Computed values

When ordered GaTe$_{0.5}$Se$_{0.5}$ [#164] is calculated with HSE06 hybrid DFT, the calculated bandgap is 1.2 eV. In experiments on GaTe0.5Se0.5 (alloy, monoclinic, C2/m), the band gap is 1.8 eV (nanostructure, photoluminescence).

When Mg3Al2O6 [C2/m] is calculated with r2SCAN meta-GGA, the calculated bandgap is 6.0 eV.

When YLF (lithium yttrium tetrafluoride) is calculated with HSE06 hybrid DFT, the calculated bandgap is 10.3 eV. In experiments on LiYF4 (I41/a), the band gap is 10.0 eV (scheelite).

We ran DFT (PBE) on Fe1 Hf1 Sb1 [#216] and found that its calculated bandgap is 0.0 eV.

We ran r2SCAN meta-GGA on As6 O25 Si5 [#148] and found that its calculated bandgap is 4.5 eV.

When O7 Sn2 Te1 [#2] is calculated with HSE06 hybrid DFT, the calculated bandgap is 2.5 eV.

When Nb1 Pd8 Ti1 [#38] is calculated with r2SCAN meta-GGA, the calculated bandgap is 0.0 eV.

We ran r2SCAN+rVV10 on rhombohedral cadmium metastannate and found that its calculated bandgap is 1.8 eV. When it is measured, the band gap is 3.07 eV (ilmenite).

We ran r2SCAN meta-GGA on Ag2 Ge1 K2 S4 [#70] and found that its calculated bandgap is 2.1 eV.

We ran r2SCAN+rVV10 on Al1 Ba2 Po5 Y1 [#36] and found that its calculated bandgap is 0.9 eV.

We ran r2SCAN+rVV10 on Er1 K1 Te2 [#166] (remark: 4f levels left out) and found that its calculated bandgap is 1.6 eV.

When Br1 I1 Se2 Tl6 [#31] is calculated with DD-r2SCANH with spin-orbit coupling, the calculated bandgap is 1.3 eV.

When Cu1 S1 Tl1 [#129] is calculated with HSE06+D3, the calculated bandgap is 0.6 eV.

When Gd3 Pb1 Pt2 Y2 [#42] is calculated with r2SCAN meta-GGA, the calculated bandgap is 0.0 eV.

When Ni1 Zr1 [#221] (spin polarization neglected) is calculated with r2SCAN meta-GGA, the calculated bandgap is 0.0 eV. Experimentally, Ni1 Zr1 (CrB type, Cmcm) has a band gap of 0 eV (a metal, no gap).

When α-plumbous oxide [#129] is calculated with HSE06+D3, the calculated bandgap is 1.8 eV. Experiment gives it a band gap of 1.9 eV (tetragonal alpha-PbO, optical measurement).